Calculated properties

With PBEsol+D3(BJ), we obtain for gallium(III) nitride (started as wurtzite) (remark: doubtful: it includes the strain energy of another functional's geometry) a formation energy from the elements of -0.59 eV atom⁻¹. As measured, it has a formation enthalpy of -160 kJ/mol (298 K, thermochemical tables).

Calculations on InGaAl2Sb4 in No. 1 (Cm order with 54% unlike pairs) with GGA-PBE (remark: doubtful: it includes the strain energy of another functional's geometry) yield an energy relative to the Cm ordering with 46% unlike pairs of -0.007 meV atom⁻¹.

With GGA-PBEsol, we obtain for HfSnO4 in No. 65 (-2.25% biaxial strain in the (001) plane) a softest optical mode frequency at q = 0 (negative if unstable) of 81.56 cm^-1 and an orientationally averaged electronic relative permittivity ε_r,∞ of 4.508.

With PET-MAD-S 1.6 (machine-learned potential), we obtain for K2SnAs2 in Ibam (remark: without LO-TO splitting) a highest-frequency Γ mode without LO–TO splitting of 231 cm^-1.

Calculations on ZrSe2 in Pca21 with GGA-PBEsol yield a calculated minimum direct energy gap of 0.720 eV. Experimentally, ZrSe2 (P-3m1) has a smallest direct gap of 1.61 eV.

With GGA-PBEsol, we obtain for AgSn2Sb2 in P-3m1 (at 2 GPa) a V/N of 23.7 A^3/atom.

With LDA, we obtain for titanium monosilicide in No. 65 (-1.5% biaxial strain in the (001) plane) a softest optical mode frequency at q = 0 (negative if unstable) of 157.1 cm^-1.

Calculations on Ni4TiAl3 in No. 229 (on the lattice of Ni4Al3Sn) with PET-OMat-S (machine-learned potential) yield a bulk modulus K of 125 GPa.

Calculations on ilmenite cadmium titanium oxide in No. 148 with GGA-PBEsol yield a unit-cell parameter a of 5.242 Å, a cell parameter along the c axis of 14.85 Å, a density ρ of 5.874 g/cm³ and a mean nearest-neighbour distance of 1.950 Å. When it is measured, a = 5.234, c = 14.822 Å (ilmenite, powder) and the density is 5.8 g/cm³ (ilmenite).

With r²SCAN, we obtain for cubic sodium niobium oxide (remark: doubtful) an orientationally averaged effective hole mass (harmonic average) of 1.616 m0.

Calculations on rock-salt NaF in Fm-3m (-2% biaxial strain in the (001) plane) with r²SCAN yield a V/N of 11.6 A^3/atom. Experiment gives unstrained NaF (Fm-3m) a volume of 12.44 Å³/atom (303 K, diffraction).

With PBE+D3(BJ), we obtain for TaSnSe4 in P-3m1 (+1.5% biaxial strain in the (0001) plane) a V/N of 23.8 A^3/atom.

Calculations on tin in No. 139 with GFN1-xTB (tight binding) yield a V/N of 36.2 A^3/atom. In the lab, Sn (I41/amd) shows a volume of 27.06 Å³/atom (298 K, diffraction).

With PET-OMat-S (machine-learned potential), we obtain for beta′-NbRu (at 10 GPa) a V/N of 15.5 A^3/atom. Experiment gives NbRu (P4/mmm) at ambient pressure a volume of 15.21 Å³/atom (diffraction).

Calculations on VIr3 in Pm-3m (on the lattice of VPt3) with LDA yield a density of states within about 0.2 eV of the Fermi energy of 0.604 states/eV per atom and a mean Fermi velocity ⟨v_F⟩ of 4.486 10⁵ m/s.

Calculations on BaCaHf2O6 in No. 6 (+1.5% uniaxial strain along [010]) with GGA-PBEsol yield a unit-cell parameter a of 4.145 Å, a lattice constant b of 5.906 Å, a cell parameter along the c axis of 5.792 Å, a density ρ of 7.383 g/cm³, a mean nearest-neighbour distance of 2.149 Å and a shortest Ba–neighbor distance in the first coordination shell of 2.819 Å.

Calculations on zinc silicon nitride in No. 166 with GGA-PBEsol yield a bulk modulus K of 251 GPa.

With RPBE, we obtain for rhombohedral nickel monosulfide (remark: doubtful: it includes the strain energy of another functional's geometry) a total energy with respect to the P-3m1 structure of -84.84 meV atom⁻¹.

Calculations on B2S2Te in No. 109 (-1.2% uniaxial strain along [110]) with HSE yield a calculated minimum direct energy gap of 2.658 eV.

With LDA, we obtain for Co4PtGe in No. 187 (on the lattice of Co4NiGe) a density of states within about 0.2 eV of the Fermi energy of 1.271 states/eV per atom, a DOS spin polarization near E_F of -40.83 % and a maximum local spin moment of 1.271 Bohr magnetons.

With PET-OMat-S (machine-learned potential), we obtain for WMo in Cmmm (-4.5% biaxial strain in the (001) plane) a V/N of 15.2 A^3/atom.

Calculations on ZnGeNAs in P3m1 with GGA-PBEsol (remark: without LO-TO splitting) yield a highest-frequency Γ mode without LO–TO splitting of 518 cm^-1.

Calculations on ScCu3Se3 in No. 148 (-1.5% biaxial strain in the (0001) plane) with GGA-PBEsol yield an orientationally averaged effective hole mass (harmonic average) of 0.275 m0, an elastic strain energy of 3.768 meV atom⁻¹ and an avg. in-plane stress (+ = tension) of -2.215 GPa.

With GGA-PBE, we obtain for ruthenium metal (+3% biaxial strain in the (10-10) plane) a softest optical mode frequency at q = 0 (negative if unstable) of 166.7 cm^-1.

With vdW-DF-C09, we obtain for Tl2InScF6 in No. 225 a calculated energy gap of 1.85 eV.

Calculations on AgLi3H8N4 in I-4 with revTPSS yield a calculated minimum direct energy gap of 2.240 eV.

Calculations on zinc-blende CdSe in F-43m with PW91 yield an isotropic shear modulus μ (Hill approximation) of 14.64 GPa, a Hill-averaged Young's modulus of 39.86 GPa, an elastic constant C11 of 59.02 GPa, an elastic constant C12 of 42.39 GPa and an elastic constant C44 of 21.38 GPa. As measured, CdSe (F-43m) has a Young's modulus of 53 GPa (film, on GaSb (211)B substrate, nanoindentation). As measured, CdSe (P63mc) has a shear modulus of 15.3 GPa.

Calculations on YScAl2O6 in No. 14 with GGA-PBE (remark: doubtful) yield an orientationally averaged effective hole mass (harmonic average) of 1.536 m0.

With GGA-PBE, we obtain for In2HfTiSi2 in No. 164 a density ρ of 7.630 g/cm³, a mean nearest-neighbour distance of 2.780 Å, a unit-cell parameter a of 4.771 Å, a cell parameter along the c axis of 5.654 Å and a mean Ti-site bond distance (CN = 14) of 3.048 Å.

Calculations on KTaO3 in Pm-3m with HSE06@PBE yield a calculated minimum direct energy gap of 4.535 eV. Experimentally, it has a smallest direct gap of 4.15 eV (295 K, spectroscopic ellipsometry).

With GGA-PBEsol, we obtain for La2ScAlO6 in No. 87 (-1% uniaxial strain along [100]) a V/N of 11.8 A^3/atom.

With GFN1-xTB (tight binding), we obtain for Ga3PAs2 in Cc (+2.25% biaxial strain in the (010) plane, other dimensions held) an elastic strain energy of 10.13 meV atom⁻¹ and an avg. in-plane stress (+ = tension) of 2.923 GPa.